DFT results

Task: estimate the PBEsol+U result for SnNiLa2O6 (P21/c) (ferromagnetic (001) sheets with alternating magnetization).
Answer: magnetic moment 0.00 μB/atom

Q: What does DFT (PBEsol) give for rock-salt cadmium(II) selenide (+1.2% [111] uniaxial strain)?
A: The lowest optical phonon at the zone centre (negative if imaginary) is 100.9 cm⁻¹.

Q: What does DFT (PBEsol) give for CrMo3N4 (P2/m) (remark: doubtful: it includes the strain energy of another functional's geometry)?
A: The formation energy is -0.59 eV/atom.

Q: What does r2SCAN meta-GGA give for Ti2Pd2AlP (R3m)?
A: The calculated band gap is 0.72 eV.

Task: estimate the HSE06@PBE result for boron subphosphide (B6P) (R-3m) ((10-10) biaxial strain, ε = -1%) (remark: doubtful: the step to a band edge, which was taken from another method's bands, may not hold here).
Answer: calculated band gap 3.43 eV
When unstrained B6P (R-3m) is measured, the band gap is 3.35 eV.

Task: estimate the GFN1-xTB (tight binding) result for WMo2ReS8 (P-6m2) (+2% uniaxial strain along [11-20]).
Answer: density of states within about 0.4 eV of the Fermi level 0.205 states/eV per atom, energy relative to the unstrained cell 2.512 meV/atom and uniaxial stress, positive in tension 2.320 GPa

Q: What does DFT (PBE) give for MnFeC2O6 (R-3)?
A: The largest spin moment on one atom is 4.194 μB.

Task: estimate the PBE+D3(BJ) result for AlGaIn2Sb4 (R3m).
Answer: volume 32.3 Å³/atom

Task: estimate the HSE06@PBE result for ordered PbS0.5Se0.5 (Amm2).
Answer: calculated smallest direct gap 1.335 eV
Measurements on PbS0.5Se0.5 (alloy, Fm-3m) find a band gap of 0.33 eV (300 K).

Task: estimate the MACE-MPA-0 (machine-learned potential) result for Zr2SrBaO6 (Amm2) ((001) biaxial strain, ε = -0.5%).
Answer: energy relative to the unstrained cell 0.673 meV/atom and mean in-plane stress, positive in tension -1.439 GPa

Q: What does DFT (PBEsol) give for Zn2HfSnO6 (R3) (at 8 GPa)?
A: The static dielectric constant is 18.8.

Q: What does DFT (PBEsol) give for rock-salt stannous selenide (Fm-3m)?
A: The shear modulus (Hill average) is 29.61 GPa, the Young's modulus (Hill average) is 75.39 GPa, the elastic constant C11 is 144.7 GPa, the elastic constant C12 is 10.70 GPa, the elastic constant C44 is 15.91 GPa and the Poisson's ratio (Hill average) is 0.273.
In the lab, SnSe (α, Pnma) shows a shear modulus of 16 GPa, a Young's modulus of 39 GPa and a Poisson's ratio of 0.22.

Task: estimate the revTPSS result for K3NbO8 (I-42m) (on the lattice of Rb3NbO8).
Answer: calculated band gap 2.76 eV

Q: What does DFT (PBEsol) give for Hf2CGe (Imm2)?
A: The density of states within about 0.2 eV of the Fermi level is 0.680 states/eV per atom and the mean Fermi velocity is 3.441 10⁵ m/s.

Task: estimate the DFT (PBEsol) result for ordered Hf0.5Zr0.5N (P4/mmm) (at 3 GPa).
Answer: change in volume -1.042 %

Q: What does DFT (PBE) give for CsCl-type IrAl?
A: The mean Fermi velocity is 4.455 10⁵ m/s.

Task: estimate the DFT (PBEsol) result for Mg5Cd2O7 (C2/m).
Answer: mean distance from the Cd site to its 6 nearest neighbours 2.271 Å

Q: What does MACE-MPA-0 (machine-learned potential) give for CrN (P63/mmc)?
A: The volume is 8.2 Å³/atom.
In the lab, CrN (Fm-3m) shows a volume of 8.92 Å³/atom (diffraction).

Q: What does DFT (PBE) give for alpha-Pd3Nb?
A: The density is 10.98 g/cm³, the mean distance to the nearest neighbour is 2.779 Å, the lattice constant a is 3.930 Å, the lattice constant c is 8.067 Å and the mean distance from the Pd site to its 12 nearest neighbours is 2.804 Å.
As measured, it has a = 3.87, c = 7.96 Å (diffraction).

Task: estimate the DFT (PBEsol) result for a free-standing 2D crystal of ordered WS1.5Se0.5 (-0.5% in-plane uniaxial strain perpendicular to the shortest lattice vector) (remark: doubtful).
Answer: ionization potential 5.36 eV

Task: estimate the SevenNet-0 (machine-learned potential) result for C15 V2Zr (Fd-3m).
Answer: bulk modulus 138 GPa
When it is measured, the bulk modulus is 135.1 GPa (resonant ultrasound spectroscopy).

Q: What does SevenNet-l3i5 (machine-learned potential) give for RuTiO3 (R-3) (remark: doubtful: it relaxed to a cell whose proportions differ from the given one's by over 8%)?
A: The lowest optical phonon at the zone centre (negative if imaginary) is 98.82 cm⁻¹.

Q: What does DFT (PBE) give for beta-plumbic oxide (P42/mnm) (+1.6% uniaxial deformation along [110], cell otherwise fixed)?
A: The energy relative to the unstrained cell is 2.412 meV/atom and the uniaxial stress, positive in tension is 3.461 GPa.

Q: What does SCAN give for TiSnSr2O6 (P4/mmm)?
A: The calculated smallest direct gap is 2.783 eV.